First-principles data

When CuAlAsCl in R3m, No. 160 is calculated with PET-OMat-S (machine-learned potential), the formation energy per atom is -0.49 eV per atom.

We ran PET-MAD-S 1.6 (machine-learned potential) on Ti2HfCN2 in C2/c, No. 15 and found that its formation energy per atom is -1.71 eV per atom.

When InGa3P4 in Amm2, No. 38 is calculated with DFT (PBEsol), the formation energy per atom is -0.33 eV per atom.

When Ir2NbMoO8 in Pm, No. 6 is calculated with DFT (PBEsol) (remark: doubtful: it includes the strain energy of another functional's geometry), the formation energy per atom is -1.55 eV per atom.

When TaSn2S3Se3 in P3m1 is calculated with DFT (PBE) (remark: doubtful: it includes the strain energy of another functional's geometry), the formation energy per atom is -0.44 eV per atom.

When ScAlO3 in R3c, No. 161 is calculated with DFT (PBE), the formation energy per atom is -3.23 eV per atom.

When BaLaFe2O6 in R32 is calculated with DFT (PBEsol), the formation energy per atom is -2.27 eV per atom.

When HfNbN2 in P-3m1 is calculated with SevenNet-0 (machine-learned potential), the formation energy per atom is -1.40 eV per atom.

When Ba2PbTi3O9 in P4/mmm, No. 123 is calculated with DFT-LDA (remark: doubtful: it includes the strain energy of another functional's geometry), the formation energy per atom is -3.24 eV per atom.

We ran DFT (PBEsol) on B5N3P2 in R3m, No. 160 and found that its formation energy per atom is -0.52 eV per atom.

When GaSb in Pmmn, No. 59 is calculated with DFT (r2SCAN) (remark: doubtful: it includes the strain energy of another functional's geometry), the formation energy per atom is 0.08 eV per atom. Experiment gives GaSb (F-43m) a formation enthalpy of -41.9 kJ/mol.

When Mg6SiO8 in P63mc is calculated with DFT (PBEsol), the formation energy per atom is -2.21 eV per atom.

We ran MACE-MPA-0 (machine-learned potential) on Ge3Hf2SnO9 in P3m1, No. 156 and found that its formation energy per atom is -2.26 eV per atom.

When Sc5Al2As7 in C2/m is calculated with DFT (PBEsol), the formation energy per atom is -1.00 eV per atom.

When RbTiOSe in Pmm2, No. 25 is calculated with SevenNet-0 (machine-learned potential) (remark: doubtful: it relaxed to a cell whose proportions differ from the given one's by over 8%), the formation energy per atom is -1.66 eV per atom.

When WMo3Se8 in Imm2, No. 44 is calculated with DFT-LDA, the formation energy per atom is -0.65 eV per atom.

When Ga5P3As2 in I-4m2 is calculated with DFT (PBEsol), the formation energy per atom is -0.36 eV per atom.

We ran DFT (PBE) on TaMoN2 in P-6m2, No. 187 and found that its formation energy per atom is -0.89 eV per atom.

We ran PET-OMat-S (machine-learned potential) on Pt3NiAl4 in R3, No. 146 and found that its formation energy per atom is -0.95 eV per atom.

We ran DFT (PBEsol) on MgZn2Te3 in Imm2, No. 44 and found that its formation energy per atom is -0.53 eV per atom.

We ran DFT (PBEsol) on K3B2Ta2NbO12 in Amm2, No. 38 and found that its formation energy per atom is -2.69 eV per atom.

We ran DFT (PBE) on NbTaV2O8 in Pmmm, No. 47 and found that its formation energy per atom is -2.45 eV per atom.

We ran DFT (PBE) on W2PtS4Se2 in Cm (remark: doubtful: it includes the strain energy of another functional's geometry) and found that its formation energy per atom is -0.44 eV per atom.

When YAu4In in F-43m, No. 216 is calculated with DFT-LDA, the formation energy per atom is -0.48 eV per atom.

We ran PBE+D3(BJ) on PbSnCl6 in R3, No. 146 and found that its formation energy per atom is -1.16 eV per atom.

We ran SevenNet-l3i5+D3(BJ) (machine-learned potential) on GaAl2B3N6 in Cm, No. 8 and found that its formation energy per atom is -0.87 eV per atom.

When InAl2GaSe6 in Cm, No. 8 is calculated with DFT (PBE), the formation energy per atom is -0.61 eV per atom.

We ran SCAN on Mn2STe in P3m1 (remark: doubtful: it includes the strain energy of another functional's geometry) and found that its formation energy per atom is -0.64 eV per atom.

When CdSnS2 in R3m, No. 160 is calculated with DFT-LDA (remark: doubtful: it includes the strain energy of another functional's geometry), the formation energy per atom is -0.38 eV per atom.

We ran DFT-LDA on MoVN2 in P-6m2, No. 187 (remark: doubtful: it includes the strain energy of another functional's geometry) and found that its formation energy per atom is -1.03 eV per atom.

We ran PET-OMat-S (machine-learned potential) on Bi3Sb in Pm, No. 6 and found that its formation energy per atom is 0.00 eV per atom.

We ran PET-OMat-S+D3(BJ) (machine-learned potential) on Ga3P2As in Imm2 and found that its formation energy per atom is -0.36 eV per atom.